Computed values

With AM05, we obtain for KRhS2 (R-3m) a ΔE$_{f}$ of -0.7 eV/atom. Calculations on SnCaAg$_{2}$Cl$_{6}$ (No. 146) with LDA (remark: doubtful) yield a harmonic mean of the directional hole effective masses of 1.201 mₑ. Calculations on ordered Cd$_{0.5}$Hg$_{0.25}$Zn$_{0.25}$Se (No. 82) with MACE-MPA-0 (machine-learned potential) yield a volume of 29 A^3/atom. Calculations on ordered Mg$_{0.4}$Cd$_{0.2}$Zn$_{0.4}$Se (No. 160) with GGA-PBEsol yield a lowest zone-center optical phonon frequency (negative if imaginary) of 24.97 cm⁻¹. Calculations on ordered Rb$_{0.5}$Cs$_{0.5}$ISe$_{3}$ (No. 6) with TASK yield a calculated band gap E$_{g}$ of 0.6 eV. With PET-MAD-S 1.6 (machine-learned potential), we obtain for InFrTe$_{2}$ (No. 194) a bulk elastic modulus of 29 GPa. With r²SCAN+rVV10, we obtain for Mo$_{3}$NbSe$_{2}$Te$_{6}$ (No. 156) (remark: without LO-TO splitting) a highest Γ-point phonon frequency of 310 cm⁻¹. With TPSS, we obtain for Zn$_{2}$RuY$_{3}$ (No. 123) a density of states within about 0.2 eV of the Fermi energy of 0.811 states/eV per atom. Calculations on PdAgAu$_{6}$ (No. 65) (using the Au$_{6}$LiAg cell parameters) with HSE12 yield a calculated band gap E$_{g}$ of 0.0 eV. With r²SCAN+rVV10, we obtain for InY$_{3}$N (No. 221) a ΔE$_{f}$ of -1.2 eV/atom. When InN (zincblende, F-43m) at ambient pressure is measured, the band gap is 0.61 eV (direct). Calculations on zinc-blende indium nitride (at a pressure of 2.5 GPa) with HSE yield a calculated band gap E$_{g}$ of 0.6 eV. With EAM (force field), we obtain for TaNi5 (Cmmm) an isotropic shear modulus μ (Hill approximation) of 89.13 GPa, a Young's modulus (Voigt–Reuss–Hill average) of 233.3 GPa, a Hill-averaged Poisson ratio of 0.309, a longitudinal sound speed in the polycrystalline material of 5.330 km/s, a polycrystalline transverse sound velocity of 2.802 km/s and a Debye temperature from elastic wave velocities of 412.5 K. Calculations on Mg$_{3}$CaSe$_{4}$ (No. 8) (at a pressure of 1 GPa) with GGA-PBEsol yield a calculated band gap E$_{g}$ of 1.8 eV. Calculations on Ca2PBr (R-3m) with LDA yield a lowest zone-center optical phonon frequency (negative if imaginary) of 87.97 cm⁻¹. Calculations on V2Al (I4/mmm) with r²SCAN+D3(BJ) yield a basal-plane ρλ of 7.604 10⁻¹⁶ Ω m² and a ρ$_{0λ}$ along c of 42.03 10⁻¹⁶ Ω m². Calculations on BiGaO$_{4}$ (No. 65) with HSE yield a volume of 12 A^3/atom. Calculations on Zn$_{3}$Cd$_{4}$S$_{5}$Te$_{2}$ (No. 160) with GGA-PBEsol yield a lowest zone-center optical phonon frequency (negative if imaginary) of 16.99 cm⁻¹. Calculations on ZrPdGeSi (Pmn21) (on the lattice of ZrNiGeSi) with GGA-PBEsol yield an electron-phonon resistivity at 300 K of 56 micro-ohm cm. With HSE, we obtain for RuLaBa$_{2}$O$_{6}$ (No. 2) (+1% equibiaxial strain in (100)) (remark: not the ground state; without LO-TO splitting) a highest Γ-point phonon frequency of 750 cm⁻¹. Measurements on In2Au (Fm-3m) find a formation enthalpy of -18 kcal/mol (298.15 K). With rSCAN, we obtain for blue gold (In$_{2}$Au) a ΔE$_{f}$ of -0.3 eV/atom. Measurements on Pt3Ag (Pm-3m) find a volume of 14.83 Å³/atom (diffraction). With MACE-MPA-0 (machine-learned potential), we obtain for L12 Pt3Ag (Pm-3m) a volume of 16 A^3/atom. Measurements on ZrGe2 (Cmcm) find a volume of 17.78 Å³/atom (diffraction). With r²SCAN, we obtain for ZrGe2 (Fddd) a volume of 18 A^3/atom. With GGA-PBEsol, we obtain for chalcopyrite ZnGeSb$_{2}$ (+1.5% equibiaxial strain in (001)) a calculated band gap E$_{g}$ of 0.0 eV. Calculations on Bi$_{2}$ZrCa (No. 166) with HSE yield a bulk elastic modulus of 53 GPa.